Simulation summary

With LDA, we obtain for Fe2PCl (P4mm) a net magnetic moment μ of 1.05 Bohr magnetons per atom.
With r²SCAN, we obtain for a sheet of Ge2SeTe an orientationally averaged effective hole mass (harmonic average) of 0.143 m₀.
Calculations on HfSiO4 (F-43m) with PBE0@PBE yield a theoretical E_gap of 7.13 eV. When HfSiO4 (amorphous) is measured, the band gap is 6.0 eV.
With PET-OMat-S+D3(BJ) (machine-learned potential), we obtain for rhombohedral Al4C3 ((0001) biaxial strain, ε = +3%) a cell volume per atom of 12.0 Å³/atom. Measurements on unstrained Al4C3 (R-3m) find a volume of 11.42 Å³/atom (diffraction).
Calculations on ScInAlGaN4 (Imma) (+1.6% biaxial strain in the (010) plane, other dimensions held) with GGA-PBEsol yield a strain energy of 8.227 meV per atom and an average in-plane stress (σxx + σyy)/2 (tensile > 0) of 7.956 GPa.
With r²SCAN+SOC, we obtain for tetragonal HfO2 a theoretical smallest direct gap of 5.345 eV. In experiments on HfO2 (phase not stated), the smallest direct gap is 5.9 eV.
With PBE+D3(BJ), we obtain for NbW2MoS8 (Imm2) (-4.5% axial strain along [001] at fixed cross-section) an average nearest-neighbor distance of 2.386 Å, a minimum first-shell coordination distance d_min of W of 2.380 Å and a first-shell W bond distance (max.) of 2.408 Å.
Calculations on Mn3AlC (Pm-3m) (-1.6% uniaxial strain along [110]) with revPBE yield a net magnetic moment μ of 0.78 Bohr magnetons per atom. Experimentally, Mn3AlC (Pm-3m) has a net moment of 0.72 μB/atom (extrapolated to 0 K, from the saturation magnetisation, on an induction-melted alloy).
With r²SCAN, we obtain for Li6CuGa (P-6m2) (remark: doubtful) a cell volume per atom of 15.5 Å³/atom.
With MS2, we obtain for RuCu (R-3m) a density of states within about 0.2 eV of the Fermi energy of 1.063 states/eV per atom and an avg. Fermi velocity vF of 4.123 10⁵ m/s.
Calculations on LuS (P63/mmc) with revPBE yield a theoretical E_gap of 0.00 eV.
Calculations on Au3CuSn4 (C2/m) with GGA-PBEsol yield a cell volume per atom of 21.5 Å³/atom.
Calculations on Zr3Tl (Pm-3n) with SevenNet-0 (machine-learned potential) yield a bulk modulus B0 of 92 GPa.
Calculations on Ti5Te2Se2 (C2/m) (-3.6% biaxial strain parallel to (100), zero out-of-plane strain) with GGA-PBEsol yield a density of states within about 0.2 eV of the Fermi energy of 0.654 states/eV per atom, a strain energy of 31.05 meV per atom and an average in-plane stress (σxx + σyy)/2 (tensile > 0) of -8.191 GPa.
Calculations on TaVSe5 (I4mm) with r²SCAN yield a cell volume per atom of 36.8 Å³/atom.
Calculations on SnSi5C6 (P3m1) with GGA-PBEsol yield a bulk modulus B0 of 202 GPa.
Calculations on triphylite (LiFePO4) ((001) biaxial strain, ε = -1%) with PET-OMat-S (machine-learned potential) (remark: not the ground state) yield a strain energy of 1.297 meV per atom and an average in-plane stress (σxx + σyy)/2 (tensile > 0) of -1.964 GPa.
With LDA, we obtain for monoclinic Cu2SnS3 (uniaxial [010] strain of -2.4%) a cell volume per atom of 18.8 Å³/atom. Measurements on unstrained Cu2SnS3 (Cc) find a volume of 20.06 Å³/atom (293 K, diffraction).
With r²SCAN, we obtain for Zn3P2 (Pn-3m) a cell volume per atom of 17.9 Å³/atom. Measurements on Zn3P2 (P42/nmc) find a volume of 18.59 Å³/atom (diffraction).
Calculations on ordered Cd0.25Zn0.75S0.5Se0.5 (P3m1) ((0001) biaxial strain, ε = -2.4%) with GLLB-SC yield an orientationally averaged effective hole mass (harmonic average) of 0.422 m₀.
With GGA-PBEsol, we obtain for MnPb (P213) a ρ of 11.18 g/cm³, an average nearest-neighbor distance of 2.808 Å, a lattice parameter a of 5.380 Å and an average distance from the Pb site to its 13 nearest neighbors of 3.092 Å.
Calculations on CoNi4Si10 (Immm) ((001) biaxial strain, ε = -2.4%) with LDA yield a theoretical E_gap of 0.00 eV.
Calculations on TaC (P63mc) with GGA-PBE yield a density of states within about 0.4 eV of the Fermi energy of 0.380 states/eV per atom.
Calculations on BaPbZr2O6 (Amm2) with GGA-PBEsol yield a cell volume per atom of 14.6 Å³/atom.
Calculations on omega-phase Ti with GFN1-xTB (tight binding) yield a shear modulus (VRH average) of 42.96 GPa, an isotropic Young's modulus in the Voigt–Reuss–Hill (VRH) scheme of 117.4 GPa, an energy relative to hcp of 151.8 meV per atom, a ν (Hill average) of 0.366, an isotropic aggregate VP of 6.822 km/s and a transverse wave speed cT in a polycrystalline solid of 3.135 km/s. As measured, it has a shear modulus of 60 GPa (polycrystal, resonant ultrasound) and a Young's modulus of 152 GPa (polycrystal, resonant ultrasound). As measured, Ti (P63/mmc) has a longitudinal speed of sound of 5.99 km/s (298 K) and a transverse speed of sound of 3125 m/s (298 K). As measured, Ti (α (hcp), P63/mmc) has a Poisson's ratio of 0.33 (293 K).
Calculations on HfSi4C3Ge2 (R3m) with rev-vdW-DF2 yield a density of states within about 0.2 eV of the Fermi energy of 0.270 states/eV per atom.
Calculations on wurtzite AlN (P63mc) (-0.8% biaxial strain in the (10-10) plane) with HSEsol yield a theoretical E_gap of 5.39 eV. In the lab, unstrained AlN (P63mc) shows a band gap of 6.1 eV.
Calculations on MoReS4 (P-6m2) with PBE+D3(BJ) yield a cell volume per atom of 16.9 Å³/atom.
With r²SCAN, we obtain for ordered Ge0.75Si0.25O2 (P2/m) ((100) biaxial strain, ε = -1%) an orientationally averaged effective hole mass (harmonic average) of 1.310 m₀, a strain energy of 2.873 meV per atom and an average in-plane stress (σxx + σyy)/2 (tensile > 0) of -4.742 GPa.
Calculations on ordered In0.5Ga0.5N (P3m1) (at 6 GPa) with GW (G₀W₀@PBE) yield a theoretical E_gap of 1.13 eV. In experiments on In0.5Ga0.5N (alloy, wurtzite, P63mc), the band gap is 1.75 eV (film, 295 K, optical absorption).
With GFN1-xTB (tight binding), we obtain for WSSe (P-3m1) (P-3m1 order with 10% unlike pairs) a relative energy vs. P3m1 ordering of 15.40 meV per atom.
With PET-OMat-S (machine-learned potential), we obtain for ordered NiAs0.5Sb0.5 (Cm) a formation enthalpy of -0.25 eV per atom.